## ReSnS2Te2 in Imm2
r²SCAN results
lattice constant a: 6.919 Å
b-axis length: 8.489 Å
length of lattice vector c: 11.44 Å
ρ: 6.174 g/cm3
average nearest-neighbor distance: 2.535 Å
smallest first-neighbour distance of tellurium: 2.750 Å

## ordered MoS1.5Se0.5, 2D sheet
GGA-PBEsol results
remark: doubtful
electron affinity (EA): 5.3 eV

## SrCaSi in Pnma, No. 62
PET-OMAD-S (machine-learned potential) results
volume: 29 Å³ per atom
measured: volume = 30.63 Å³/atom (diffraction)

## γ-CuBr in F-43m
PBE0 results
computed band gap: 2.9 eV
measured: band gap = 3.07 eV (1.6 K)

## 4H-SiC, -1.5% biaxial strain parallel to (10-10), zero out-of-plane strain
PET-MAD-S 1.6+D3(BJ) (machine-learned potential) results
strain-induced change in total energy: 8.183 meV atom⁻¹
⟨σ_∥⟩ (tension positive): -8.720 GPa

## LiMnP2 in P2_1/c, No. 14
GGA-PBE results
volume: 13 Å³ per atom

## PtPdCo2 in C2/m, No. 12
GGA-PBEsol results
electronic density of states near the Fermi level (within about 0.2 eV): 1.080 states/eV per atom
mean Fermi speed: 3.170 10⁵ m/s
spin polarisation near the Fermi level: -68.87 %
maximum site-projected spin moment: 1.868 μ_B

## Pb2ZrTiO6 in P4/mmm
PBEsol+U results
hole conductivity effective mass (directional harmonic mean): 0.437 mₑ

## MnCoNi6 in P4/mmm, No. 123
GGA-PBEsol results
spin polarisation near the Fermi level: -64.74 %
maximum site-projected spin moment: 3.163 μ_B

## ordered In0.4Al0.6As in R3m, No. 160, biaxial ε_∥ = +3%, (0001) plane
GFN1-xTB (tight binding) results
volume: 24 Å³ per atom

## Mg3Cd4HgS8 in Pm, No. 6, in the Mg3Cd4HgSe8 lattice
HSE06@PBE results
computed lowest direct bandgap: 2.039 eV

## AlInSb2 in P-4m2, +1.5% uniaxial strain along [001], other dimensions held
DFT-LDA results
average nearest-neighbor distance: 2.710 Å
smallest first-neighbour distance of aluminum: 2.682 Å
longest Al bond length in the first coordination shell: 2.682 Å

## ilmenite-type ZnSiO3 in R-3, No. 148
GGA-PBEsol results
computed band gap: 3.9 eV

## GeSiC2 in P-6m2, +1.5% biaxial strain in the (0001) plane
PBE0@PBE results
computed band gap: 2.6 eV

## TaNb2BiO10 in Amm2
r²SCAN results
volume: 18 Å³ per atom

## SnGe3SSe3 in Pm, No. 6, 1 GPa
rev-vdW-DF2 results
computed lowest direct bandgap: 0.819 eV